Calculated properties

With optB86b-vdW, we obtain for wurtzite BAs [P6₃mc] a volume of 14 Å³ per atom. When BAs (F-43m) is measured, the volume is 13.63 Å³/atom (diffraction).
Calculations on Ti₂TaMoNb₂C₆ [C2] with r2SCAN+rVV10+SOC yield a volume of 11 Å³ per atom.
Calculations on CsRb3Te4 [Pm] with PET-OMAD-S (machine-learned potential) yield a volume of 39 Å³ per atom.
Calculations on Ni₂InSb [P-6m2] with TM yield a volume of 17 Å³ per atom.
With HSE06 hybrid DFT, we obtain for CsZnInBr2Cl4 [C2] a volume of 34 Å³ per atom.
Calculations on YPdAl₅ [P4/mmm] with BLYP yield a volume of 19 Å³ per atom.
With DFT (PBEsol), we obtain for Y₄TeSe₃F₄ [Cm] a volume of 21 Å³ per atom.
With DFT (PBEsol), we obtain for CaRh2TlGe [I4mm] (at 5 GPa) a volume of 19 Å³ per atom.
Calculations on TiAs [P6₃/mmc] (uniaxial strain ε = +1.5% along [11-20]) with DFT-LDA yield a volume of 17 Å³ per atom.
With PET-MAD-S 1.6 (machine-learned potential), we obtain for brownmillerite Sr₂In₂O₅ (uniaxial strain ε = +1.6% along [100]) a volume of 16 Å³ per atom. As measured, unstrained Sr2In2O5 (Ima2) has a volume of 15.46 Å³/atom (diffraction).
Calculations on D022 ZrAl3 [I4/mmm] with HISS yield a volume of 17 Å³ per atom.
Calculations on dehydroxylated pyrophyllite (Al₂Si₄O₁₁) with SevenNet-l3i5+D3(BJ) (machine-learned potential) yield a volume of 13 Å³ per atom. As measured, it has a volume of 13.02 Å³/atom (diffraction).